DFT results

At the DFT (r2SCAN) level, Pt7Mn (Fm-3m) shows a shear modulus of 71 GPa and a Young's modulus of 194 GPa. At the DFT (r2SCAN) level, Pd7Mn3 (I4/mmm) shows a shear modulus of 58 GPa and a Young's modulus of 155 GPa. According to DFT (r2SCAN), Al2SiSe (I-42d) has a shear modulus of 36 GPa and a Young's modulus of 91 GPa. At the r2SCAN+rVV10 level, orthorhombic SiSe2 shows a shear modulus of 7 GPa and a Young's modulus of 17 GPa. According to DFT (r2SCAN), Ga4Ag8Sr (I4/mmm) has a shear modulus of 22 GPa and a Young's modulus of 59 GPa. At the DFT (r2SCAN) level, cubic Li2S shows a shear modulus of 35 GPa and a Young's modulus of 83 GPa. At the DFT (r2SCAN) level, Hf6NiAl2 (P-62m) shows a shear modulus of 75 GPa and a Young's modulus of 187 GPa. At the r2SCAN+U level, VMnBiO5 (P-1) shows a shear modulus of 30 GPa and a Young's modulus of 76 GPa. According to DFT (r2SCAN), perovskite GaHoO3 has a shear modulus of 96 GPa and a Young's modulus of 250 GPa. At the DFT (r2SCAN) level, C54-TiSi2 shows a shear modulus of 123 GPa and a Young's modulus of 290 GPa. In experiments on it, the shear modulus is 115 GPa and the Young's modulus is 255.6 GPa (orthorhombic). According to DFT (r2SCAN), AlSbO4 (Cmmm) has a shear modulus of 135 GPa and a Young's modulus of 337 GPa. At the DFT (r2SCAN) level, Li2CaSiO4 (I-42m) shows a shear modulus of 60 GPa and a Young's modulus of 151 GPa. According to DFT (r2SCAN), KF (Fm-3m) has a shear modulus of 18 GPa and a Young's modulus of 46 GPa. In the lab, it shows a shear modulus of 16.4 GPa (single crystal, Voigt-Reuss-Hill average of single-crystal constants) and a Young's modulus of 41 GPa. According to r2SCAN+rVV10, InP3O9 (Cc) has a shear modulus of 36 GPa and a Young's modulus of 87 GPa. At the DFT (LDA) level, TlMoTi2 (P4/mmm) shows a shear modulus of 58 GPa and a Young's modulus of 155 GPa. At the DFT (r2SCAN) level, Co6Dy3Ge5 (Immm) shows a shear modulus of 70 GPa and a Young's modulus of 175 GPa. According to DFT (r2SCAN), Pb2CaSb2 (R-3m) has a shear modulus of 18 GPa and a Young's modulus of 46 GPa. At the DFT (r2SCAN) level, MnGaGe (P4/nmm) shows a shear modulus of 43 GPa and a Young's modulus of 108 GPa. At the r2SCAN+rVV10 level, Ca2NI (R-3m) shows a shear modulus of 38 GPa and a Young's modulus of 94 GPa. At the DFT (r2SCAN) level, Ti3CS (Cmcm) shows a shear modulus of 109 GPa and a Young's modulus of 270 GPa. At the DFT (r2SCAN) level, Ga3IrEu2 (P63/mmc) shows a shear modulus of 50.1 GPa and a Young's modulus of 124 GPa. According to DFT (r2SCAN), Ga6Ca5O14 (Cmc21) has a shear modulus of 41 GPa and a Young's modulus of 109 GPa. At the DFT (r2SCAN) level, PbBa (Cmcm) shows a shear modulus of 15 GPa and a Young's modulus of 39 GPa. According to DFT (r2SCAN), Ni3La2As4 (P-4m2) has a shear modulus of 55 GPa.